Crystal  Space group  System  experiment  Theory  Remark  Result
CoAl  P-6m2  -  -  DFT-PBE  -  density of states within about 0.2 eV of the Fermi energy 0.657 states/eV per atom; mean Fermi velocity ⟨vF⟩ 4.459 10⁵ m/s; DOS spin polarization near EF -19.61 %; maximum spin magnetic moment on a single atom 0.699 μ_B; ħω_p (directional average) 5.933 eV; Drude plasma frequency for light polarized in the basal plane 4.339 eV
NbTiO4  P4/mmm, #123  +1.6% uniaxial strain along [001]  -  LAK  -  density of states within about 0.2 eV of the Fermi energy 0.531 states/eV per atom; DOS spin polarization near EF 99.93 %; maximum spin magnetic moment on a single atom 0.631 μ_B
CuIn  P4/mmm, #123  -  -  DFT (LDA)  -  density of states within about 0.2 eV of the Fermi energy 0.366 states/eV per atom; mean Fermi velocity ⟨vF⟩ 11.21 10⁵ m/s
CoNiGe4  R-3m, #166  -  -  DFT (LDA)  -  density of states within about 0.2 eV of the Fermi energy 0.330 states/eV per atom
Ru2RhPt  P3m1, #156  -2.4% uniaxial strain along [1-100]  -  DFT-PBEsol  doubtful: the k-mesh, or the interpolation on it, may be too coarse  density of states within about 0.2 eV of the Fermi energy 1.187 states/eV per atom
Hf4Zr3Mn  Pmm2, #25  +1.12% shear strain between [001] and [010]  -  BLYP  -  density of states within about 0.2 eV of the Fermi energy 1.004 states/eV per atom; DOS spin polarization near EF 6.86 %; maximum spin magnetic moment on a single atom 3.289 μ_B
L12 MnNi3  Pm-3m, #221  -  ordered moment = 3.2 μB (for Mn, ordered alloy)  DFT-r2SCAN  -  density of states within about 0.2 eV of the Fermi energy 0.475 states/eV per atom; DOS spin polarization near EF -30.08 %; maximum spin magnetic moment on a single atom 3.537 μ_B
BiRuAl2S6  R3, #146  at 5 GPa  -  DFT-r2SCAN  -  density of states within about 0.2 eV of the Fermi energy 0.454 states/eV per atom
HfNb3Si4  Pm, #6  +2.4% uniaxial strain along [100], other dimensions held  -  DFT-PBE  -  density of states within about 0.2 eV of the Fermi energy 0.539 states/eV per atom; E_strain 8.787 meV/atom; axial stress under uniaxial loading (tensile positive) 7.282 GPa
V2SSe3  P3m1, #156  +1% biaxial strain in the (0001) plane  -  r2SCAN+rVV10  -  density of states within about 0.2 eV of the Fermi energy 0.154 states/eV per atom; DOS spin polarization near EF -27.45 %; maximum spin magnetic moment on a single atom 1.082 μ_B
AuBiMo2O6  Pmm2  -  -  SCAN  -  density of states within about 0.2 eV of the Fermi energy 0.404 states/eV per atom
CdSnO2  P4/nmm, #129  -  -  rSCAN  -  density of states within about 0.2 eV of the Fermi energy 0.170 states/eV per atom
W2CAl  R-3m, #166  -  -  DFT-r2SCAN  -  density of states within about 0.2 eV of the Fermi energy 0.615 states/eV per atom; mean Fermi velocity ⟨vF⟩ 3.798 10⁵ m/s
NbZrN2  P4/mmm, #123  on the lattice of HfZrN2  -  WC  doubtful: the k-mesh, or the interpolation on it, may be too coarse  density of states within about 0.2 eV of the Fermi energy 0.471 states/eV per atom; mean Fermi velocity ⟨vF⟩ 7.852 10⁵ m/s
NbSn2S6  P-3m1, #164  on the lattice of VSn2S6  -  DFT-PBEsol  -  density of states within about 0.2 eV of the Fermi energy 0.257 states/eV per atom
PbGeS2Se2  -  sheet, +1.6% biaxial strain in its plane  -  DFT-PBEsol  -  density of states within about 0.2 eV of the Fermi energy 0.278 states/eV per atom
Co3PdCu2  P3m1, #156  -  -  DFT-r2SCAN  -  density of states within about 0.2 eV of the Fermi energy 0.612 states/eV per atom; DOS spin polarization near EF -52.32 %; maximum spin magnetic moment on a single atom 1.988 μ_B
TaN  Fm-3m  on the lattice of VN  -  vdW-DF  -  density of states within about 0.2 eV of the Fermi energy 0.310 states/eV per atom; mean Fermi velocity ⟨vF⟩ 12.02 10⁵ m/s
Ni2SeO  P4/mmm, #123  -  -  WC  -  density of states within about 0.2 eV of the Fermi energy 0.879 states/eV per atom; mean Fermi velocity ⟨vF⟩ 4.383 10⁵ m/s; DOS spin polarization near EF -10.44 %; maximum spin magnetic moment on a single atom 0.652 μ_B
Cr3Fe3GaBi  Pm  -1.5% uniaxial strain along [100]  -  DFT-PBEsol  doubtful  density of states within about 0.2 eV of the Fermi energy 0.872 states/eV per atom; DOS spin polarization near EF 6.13 %; maximum spin magnetic moment on a single atom 1.877 μ_B; E_strain 2.296 meV/atom; axial stress under uniaxial loading (tensile positive) -2.135 GPa
γ′-AlNi3  Pm-3m, #221  -  ordered moment = 0.075 μB (cubic Cu3Au type (L1_2), for Ni, magnetisation)  r2SCAN+rVV10  -  density of states within about 0.2 eV of the Fermi energy 0.573 states/eV per atom; DOS spin polarization near EF -62.29 %; maximum spin magnetic moment on a single atom 0.328 μ_B
Mg3P  Pm-3m, #221  -  -  LDA (VWN)  -  density of states within about 0.2 eV of the Fermi energy 0.379 states/eV per atom
YScIn2N4  I4/mmm, #139  +4.5% shear strain between [001] and [100]  -  DFT-PBE  doubtful  density of states within about 0.2 eV of the Fermi energy 0.013 states/eV per atom
Hf2TiSe4Te2  P3m1, #156  +2.4% biaxial strain in the (0001) plane  -  r2SCAN+rVV10  doubtful  density of states within about 0.2 eV of the Fermi energy 0.100 states/eV per atom